Computed values

HfIn2Zn (I-4m2, no. 119) was studied in GGA-PBEsol, where its volume equals 19.9 Å³ per atom.
Within GGA-PBEsol, CdMg2Se3 (Immm, no. 71) is found to have a formation energy from the elements of -0.99 eV atom⁻¹.
Within MACE-MPA-0 (machine-learned potential), VMnIn (I4mm, no. 107) is found to have a formation energy from the elements of 0.04 eV atom⁻¹.
Measurements on unstrained BeO (P63mc) find a volume of 6.90 Å³/atom (diffraction). Within PET-OMAD-S (machine-learned potential), wurtzite BeO (P63mc) (-0.75% uniaxial strain along [0001]) is found to have a volume of 6.8 Å³ per atom.